Simulation summary

According to PET-OMAD-S+D3(BJ) (machine-learned potential), TiSiC$_{2}$ in R3m, rhombohedral has a formation energy of -0.1 eV atom⁻¹.
According to PET-MAD-S 1.6 (machine-learned potential), Mg$_{6}$SeTe$_{5}$ in Cmmm, orthorhombic has a cell volume per atom of 25 A^3/atom.
At the SevenNet-0 (machine-learned potential) level, Ga7PAs6 in R3m shows a formation energy of -0.4 eV atom⁻¹.
At the GLLB-SC level, zincblende AlAs in F$\bar{4}$3m, cubic (+1% biaxial strain in (001), no Poisson relaxation) shows a harmonic average of the effective mass of holes over crystal directions of 0.270 m_0.
At the DFT (LDA) level, AlGaNP in R3m, rhombohedral shows an elastic stiffness constant C$_{44}$ of 55.58 GPa, a Poisson's ratio (Hill) of 0.285, a H$_{V}$ (empirical estimate) of 8.673 GPa, a speed of sound (longitudinal, polycrystalline) of 7.002 km/s, a polycrystalline shear wave velocity of 3.839 km/s and a Debye temperature (elastic) of 515.6 K.
At the DFT-PBEsol level, Au2MnGeS4 in I-42m shows a calculated density of 6.446 g/cm3, a mean nearest-neighbor separation of 2.330 angstrom, an a-axis lattice constant of 5.467 angstrom, a lattice parameter c of 11.20 angstrom and a mean distance d$_{avg}$ of the 4 nearest atoms from the Mn site of 2.377 angstrom.
According to vdW-DF2, ZnNi$_{3}$Cr$_{2}$ in P4/mmm, tetragonal (remark: doubtful) has a magnetization M of 0.1 μB per atom.
According to DFT-PBE, Ni$_{4}$Ca$_{4}$Ge$_{3}$ in Cmcm, orthorhombic has a maximum local spin moment of 0.000 Bohr magnetons.
At the PET-MAD-S 1.6 (machine-learned potential) level, 14H-SiC (-3.6% equibiaxial strain in (0001)) shows a cell volume per atom of 10 A^3/atom. Experimentally, unstrained SiC (P3m1) has a volume of 10.35 Å³/atom (diffraction).
At the DFT-PBE level, GaAl$_{2}$Au$_{3}$Se$_{6}$ in Cm, monoclinic (remark: doubtful: it includes the strain energy of another functional's geometry) shows a formation energy of -0.3 eV atom⁻¹.
At the DFT (LDA) level, Sn$_{2}$Cu$_{3}$Ag$_{2}$Pd in Pm, monoclinic shows an electronic density of states near the Fermi level (within about 0.2 eV) of 0.293 states/eV per atom.
At the DFT-PBE level, RuV$_{6}$Ge in Pm$\bar{3}$, cubic shows a calculated density of 7.317 g/cm3, a mean nearest-neighbor separation of 2.439 angstrom, an a-axis lattice constant of 4.774 angstrom and a mean distance d$_{avg}$ of the 12 nearest atoms from the Ru site of 2.663 angstrom.